According to PBE, orthorhombic Hf2ZrTaSi8 (C222) has a volume of 15.9 Å³ per atom. In experiments on the (10-10) surface of GaN (P63mc), the electron affinity is 4.06 eV ((10-10) face, scanning tunnelling spectroscopy in vacuum). At the PBE level, the (10-10) surface of alpha-GaN (11.2 Å thick) shows an electron affinity of 4.21 eV. At the PBE level, the neutral point defect V_Te (site 3 of 3) in rhombohedral Hg4SeTe3 (R3m) (32-atom simulation cell) shows a mean outward shift of the defect site's first shell of neighbours of 0.635 Å and a largest shift of a host atom of 0.773 Å. At the HSE06@PBE level, a free-standing 2D crystal of monoclinic InGa3Se4 (Cm) (1-layer) shows a calculated smallest direct gap of 2.706 eV. At the r²SCAN level, the (010) surface of orthorhombic RuGeO4 (Cmmm) (12.7 Å thick) (remark: doubtful: it includes the strain energy of another functional's geometry) shows a surface energy of 1.48 J/m². At the PBEsol level, the (11-20) surface of trigonal InAlSb2 (P3m1) (4.5 Å thick) shows a mean distance to the nearest neighbour of 2.668 Å, a distance between the film's outermost nuclei of 3.016 Å and a shortest distance between two atoms of 2.631 Å. At the PET-OMat-S (machine-learned potential) level, the (100) surface of orthorhombic PdNi2 (Immm) (6.6 Å thick) shows a surface energy of 1.95 J/m². At the PBE level, the (11-20) surface of rhombohedral AlBAs2 (R3m) (9.3 Å thick) shows an ionization potential of 4.92 eV. At the LDA level, the (11-20) surface of rhombohedral CaSiGe (R3m) (9.7 Å thick) (remark: doubtful: the gap is so narrow that the bands may be crossed or inverted) shows a calculated band gap of 0.03 eV. At the WC level, P substituting for Sb (site 2 of 2) in Ga3AsSb2 (P3m1) (1 in 8) shows a density of states within about 0.4 eV of the Fermi level of 0.037 states/eV per atom. In the lab, C (graphite, P63/mmc) shows a vacancy formation energy of 7 eV (experimental estimate). According to LDA, a neutral C vacancy in C (I41/amd) (under -1% of biaxial strain in the (001) plane, 32-atom cell, from the pure elements) (remark: doubtful: it includes the strain energy of another functional's geometry) has a formation energy of 6.85 eV. At the PBE level, Rb2SnBr2I4 (Imm2) shows a formation energy of -1.09 eV per atom. At the PBE+D3(BJ) level, the (11-20) surface of Hg2SeTe (P3m1) (11.2 Å film) shows a calculated band gap of 0.67 eV. According to PBE+D3(BJ), Ga substituting for Ge in GeSiO4 (P-421m) (1 in 4) (remark: doubtful: it includes the strain energy of another functional's geometry) has a substitution energy of 1.25 eV. According to MACE-MPA-0 (machine-learned potential), the (11-20) surface of hexagonal LaNiSnH2 (P63/mmc) (4.4 Å thick) has a surface energy of 0.95 J/m². According to r²SCAN, the neutral point defect V_Si (next to 4 Co, 3 Ni and 6 Si) in monoclinic CoNiSi2 (P21) (32-atom simulation cell) has a density of states within about 0.4 eV of the Fermi level of 0.332 states/eV per atom. According to WC, the (100) surface of tetragonal CaCoNiAs2 (I-4m2) (6.0 Å thick) has a work function of 3.70 eV. At the AM05 level, the neutral point defect V_Al in tetragonal NiCuAl2 (P4/mmm) (32-atom simulation cell) shows a density of states within about 0.4 eV of the Fermi level of 0.302 states/eV per atom. At the PBE+D3 level, the (11-20) surface of trigonal GeSiCSn (P3m1) (7.4 Å thick) (remark: doubtful: it includes the strain energy of another functional's geometry) shows a surface energy of 0.99 J/m². As measured, bulk CaSb2O6 (layered structure, P-31m) has a band gap of 3.6 eV. At the PBEsol level, the (11-20) surface of PbSb2O6-type CaSb2O6 (7.9 Å thick) shows a calculated band gap of 1.73 eV. According to PBE+D3(BJ), a free-standing 2D crystal of monoclinic In3GaSe4 (Cm) (1-layer) has a mean distance to the nearest neighbour of 2.589 Å, a height between the outermost atoms of 5.375 Å, a lattice constant a of 3.957 Å and a lattice constant b of 6.867 Å. According to LDA, the point defect Sb_Si in orthorhombic MgZnSiO4 (Imma) (substitution level 1/4) has a calculated gap between filled and empty levels of 0.000 eV. At the HSE06 level, rhombohedral BiSbTe3 (R3m) shows a calculated band gap of 0.32 eV. At the r²SCAN level, the (001) surface of tetragonal TaNb2C3 (I4/mmm) (13.5 Å thick) shows a calculated band gap of 0.00 eV.